In the lab, BiCuSeO (P4/nmm) at ambient pressure shows a = 3.929, c = 8.929 Å (powder XRD). In the lab, BiCuSeO (ZrCuSiAs type, P4/nmm) at ambient pressure shows a density of 8.9 g/cm³ (298 K, theoretical density from lattice parameters). According to DFT-r2SCAN, BiCuSeO (space group P4/nmm, tetragonal) (under an applied pressure of 5 GPa) has an a of 3.875 angstrom, a cell parameter along the c axis of 8.776 angstrom, a mass density of 9.263 g/cm³, a nearest-neighbor distance averaged over all atoms of 2.391 angstrom, a shortest bond length from Bi to its first coordination sphere of 2.309 angstrom and a distance from bismuth to the furthest atom in its first coordination sphere of 2.309 angstrom. At the LAK level, In5Bi3 (space group R3m, rhombohedral) shows a density of states within about 0.2 eV of the Fermi energy of 0.432 states/eV per atom.